Simulation summary

Within r2SCAN, NaLiTl2S4 in I-4m2 is found to have a volume of 21.6 Å³ per atom. Experimentally, BaZn2P2 (I4/mmm) has a volume of 21.37 Å³/atom (diffraction). BaZn2P2 in Pnma (temperature: 300) was studied in self-consistent phonons (a learned potential corrected by PBEsol, on DFT's structure as the potential relaxed it when warm), where its lowest static frequency in the superlattice at 300 K by SCPH in a potential corrected to PBEsol equals 38 cm⁻¹, its static frequency of the softest mode that doubles the cell at 300 K by SCPH in a potential corrected to PBEsol equals 38 cm⁻¹, its static frequency of the lowest optical mode at Γ at 300 K by SCPH in a potential corrected to PBEsol equals 57 cm⁻¹, its anharmonicity σ, with zero-point motion, at 300 K by SCPH in a potential corrected to PBEsol equals 0.26, its volume at 300 K by SCPH in a potential corrected to PBEsol equals 20.71 Å³ per atom and its vibrational free energy at 300 K by SCPH in a potential corrected to PBEsol equals -20.6 meV per atom. Within r²SCAN+rVV10, tetragonal TlSe in I4/mcm (temperature: 300) is found to have a share of the heat-carrying phonons' scattering that is by four-phonon collisions at 300 K by the Boltzmann equation in r2SCAN of 33 % and a free path beyond which half of the heat is carried at 300 K by the Boltzmann equation in r2SCAN of 3.7 nm. Within r2SCAN, orthorhombic Pd2CaSrH4 in Pmma is found to have a density of 5.48 g/cm³, an energy above competing phases of 48 meV/atom, a cohesive energy of 3.25 eV/atom and a states at Fermi level of 0.22 per eV per atom. Within r2SCAN, tetragonal AlSr2SbO6 in P4/mmm is found to have an electron effective mass of 0.35 electron masses. In the lab, SnBr2 (Pnma) shows a density of 4.923 g/cm³ and a cohesive energy of 193 kcal/mol (298 K). Within r²SCAN+rVV10, SnBr2 in Pnna is found to have a density of 4.62 g/cm³, an energy above competing phases of 86 meV/atom and a cohesive energy of 2.89 eV/atom. CaPaPt2P2 in P-3m1 was studied in r²SCAN, from the Fermi surface, where its mean plasma frequency equals 1.74 eV. Within r²SCAN+rVV10, NaUO2(BO3) in Cm is found to have a computed least direct gap of 2.35 eV. Within r²SCAN+rVV10, triclinic Ag2VO6As in P-1 is found to have a density of 5.72 g/cm³, an energy above competing phases of 6 meV/atom and a cohesive energy of 4.60 eV/atom. In experiments on Ca3WO6 (P21/c), the volume is 12.91 Å³/atom (diffraction). Within r2SCAN, Ca3WO6 in R3 is found to have a volume of 13.3 Å³ per atom. elpasolite BiAgCs2Cl6 was studied in G0W0 with the Bethe-Salpeter equation (from r²SCAN), where its energy of the lowest direct exciton by G0W0 and the Bethe-Salpeter equation equals 3.86 eV and its computed binding energy of the exciton that the optical gap counts equals 0.64 eV. tetragonal Ir2CaSi2 in I4/mmm was studied in phonons alone in r²SCAN, at 300 K, where its mean free path of electrons at 300 K in r2SCAN equals 15.8 nm.